First-principles data

compound & symmetry & system & theory & remark & result & expt. \\
\hline
TiNiSi2 & Pmn21 & - & rSCAN & doubtful: it includes the strain energy of another functional's geometry & formation energy -0.54 eV/atom & - \\
ordered PbS$_{0.2}$Se$_{0.8}$ & I4/mmm & - & GGA-PBEsol & - & hole mass (harmonic mean over directions) 0.122 m_e & - \\
VPb$_{2}$I$_{6}$ & C2/m & - & rVV10 & - & volume 40.0 Å³/atom & - \\
ordered Na$_{0.5}$Li$_{0.5}$Se & P-6m2 & - & GGA-PBEsol & - & density of states within about 0.2 eV of the Fermi level 0.404 states/eV per atom; mean Fermi velocity 5.587 10⁵ m/s & - \\
SnZnSeTe & P6$_{3}$mc & - & rVV10 & - & lowest optical phonon at the zone centre (negative if imaginary) 13.51 cm⁻¹ & - \\
wurtzite InSb & P6$_{3}$mc & - & r²SCAN & - & density 5.575 g/cm³; mean distance to the nearest neighbour 2.836 Å; lattice constant a 4.623 Å; lattice constant c 7.613 Å; mean distance from the In site to its 4 nearest neighbours 2.839 Å & InSb (P63mc): a = 4.571, c = 7.522 Å (nanostructure, X-ray diffraction); InSb (zincblende, F-43m): density = 5.75 g/cm³ (single crystal) \\
Mg$_{2}$BeO$_{3}$ & Cc & - & HSEsol+SOC & - & computed smallest direct gap 5.922 eV; hole mass (harmonic mean over directions) 1.143 m_e & - \\
LiCaZrAu & F-43m & - & GGA-PBEsol & - & shear modulus (Hill average) 31.12 GPa; Young's modulus (Hill average) 81.13 GPa; elastic constant C11 105.8 GPa; elastic constant C12 50.30 GPa; elastic constant C44 33.62 GPa; Poisson's ratio (Hill average) 0.303 & - \\
Ti$_{3}$NbCN$_{3}$ & P4mm & - & GFN1-xTB (tight binding) & - & volume 8.8 Å³/atom & - \\
AuAgAl2 & P4/mmm & - & GGA-PBEsol & doubtful & mean Fermi velocity 9.693 10⁵ m/s & - \\
ordered Hf$_{1.5}$Zr$_{0.5}$Rh & P4/mmm & - & GGA-PBEsol & - & density 12.50 g/cm³; mean distance to the nearest neighbour 2.840 Å; lattice constant a 3.265 Å; lattice constant c 10.38 Å; mean distance from the Zr site to its 14 nearest neighbours 3.210 Å & - \\
ordered KBa$_{0.5}$Sr$_{0.5}$I$_{3}$ & R3 & -1.5% biaxial strain in the (0001) plane, other dimensions held & r²SCAN & - & mean distance to the nearest neighbour 3.323 Å; shortest distance from Ba to its first shell of neighbours 3.398 Å; longest distance from Ba to its first shell of neighbours 3.463 Å & - \\
Y$_{2}$GaSb$_{4}$ & P-4m2 & - & WC & - & formation energy -0.67 eV/atom & - \\
ordered Cd$_{0.5}$Hg$_{0.5}$BeTe$_{2}$ & P3m1 & - & GGA-PBEsol & - & elastic constant C13 30.66 GPa; elastic constant C33 111.5 GPa; elastic constant C44 15.63 GPa; Poisson's ratio (Hill average) 0.316; longitudinal speed of sound in a polycrystal 3.430 km/s; transverse speed of sound in a polycrystal 1.780 km/s & - \\
RbLuRuH$_{6}$ & F-43m & - & HLE16 & - & mean electronic relative permittivity 4.694; long-wavelength refractive index (mean over directions) 2.167; birefringence (extraordinary less ordinary index) 0.000 & - \\
LaSeF & P4/nmm & on the lattice of LaSF & GGA-PBEsol & - & computed band gap 0.80 eV & unstrained LaSeF (P4/nmm): band gap = 2.3 eV (powder, diffuse reflectance) \\